* CsLiCdTe2 (I-4m2): HSE06 lattice parameter along the a axis 4.665 angstrom, unit-cell parameter c 15.89 angstrom
* ordered Cd0.875Zn0.125Se0.625Te0.375 (Pm), P-on-Se substitution (site 2 of 5), 1 out of 10: r2SCAN lattice parameter along the a axis 7.580 angstrom, b 4.378 angstrom, unit-cell parameter c 14.47 angstrom, mean dopant-site bond length (CN = 4) 2.515 angstrom, relative change in mean atomic volume -0.939 %
* Zr3V2C5 (C2/m), N substituting for C (next to 3 V and 3 Zr), 1 in 15: r2SCAN lattice parameter along the a axis 10.61 angstrom, b 3.213 angstrom, unit-cell parameter c 7.758 angstrom, mean dopant-site bond length (CN = 6) 2.310 angstrom, relative change in mean atomic volume 0.711 %
* ordered K0.5Na0.5MgBi (P4mm): r2SCAN lattice parameter along the a axis 4.811 angstrom, unit-cell parameter c 8.175 angstrom
* LiCd2GaSe4 (I-4), Pb-on-Li substitution, 1 out of 4: r2SCAN lattice parameter along the a axis 6.006 angstrom, unit-cell parameter c 12.03 angstrom, mean dopant-site bond length (CN = 4) 2.910 angstrom, relative change in mean atomic volume 5.060 %
* L12 TiPt3, Li-on-Ti substitution, 1 out of 8: r2SCAN lattice parameter along the a axis 3.911 angstrom, mean dopant-site bond length (CN = 12) 2.782 angstrom, relative change in mean atomic volume -0.791 %
* ScPd6Ge2 (P-62m): r2SCAN lattice parameter along the a axis 7.245 angstrom, unit-cell parameter c 3.056 angstrom, density 9.907 g/cm³, mean nearest-neighbour distance 2.578 angstrom, Ge–neighbour distance averaged over the 11 closest atoms 2.752 angstrom
* PbCdSe2 (R3m), Sb-on-Se substitution (3-fold site), 1 out of 14: r2SCAN+rVV10 lattice parameter along the a axis 4.245 angstrom, unit-cell parameter c 23.20 angstrom, mean dopant-site bond length (CN = 3) 2.807 angstrom, relative change in mean atomic volume 1.206 %
* Ba2ThAg2Se5 (C2/m): r2SCAN lattice parameter along the a axis 14.48 angstrom, b 4.409 angstrom, unit-cell parameter c 10.35 angstrom
* CaAsSe3 (P1): r2SCAN lattice parameter along the a axis 5.899 angstrom, b 5.962 angstrom, unit-cell parameter c 8.326 angstrom
* Sr3InO (Pm-3m), Ga-on-In substitution, 1 out of 8: r2SCAN lattice parameter along the a axis 5.194 angstrom, mean dopant-site bond length (CN = 12) 3.649 angstrom, relative change in mean atomic volume -0.548 %
* ordered In0.375Ga0.5Al0.125N (R3m): r2SCAN lattice parameter along the a axis 3.294 angstrom, unit-cell parameter c 65.27 angstrom
* ordered HfTa0.5Nb0.5C2 (I4/mmm): r2SCAN lattice parameter along the a axis 4.555 angstrom, unit-cell parameter c 9.074 angstrom
* ordered Hf0.5Ti4.5Ge3 (P312), C-on-Ge substitution, 1 out of 12: r2SCAN lattice parameter along the a axis 7.502 angstrom, unit-cell parameter c 5.236 angstrom, mean dopant-site bond length (CN = 11) 2.681 angstrom, relative change in mean atomic volume -2.390 %
* BaV2P4O14 (P-1): PBEsol lattice parameter along the a axis 6.155 angstrom, b 6.269 angstrom, unit-cell parameter c 7.893 angstrom; vs measured: a = 6.269, b = 7.864, c = 6.159 Å (on the paper's own axes)
* IrNi3Ge2 (Pmc21), Si-on-Ge substitution (next to 4 Ir and 5 Ni), 1 out of 8: r2SCAN lattice parameter along the a axis 3.756 angstrom, b 7.177 angstrom, unit-cell parameter c 5.468 angstrom, mean dopant-site bond length (CN = 9) 2.413 angstrom, relative change in mean atomic volume -0.824 %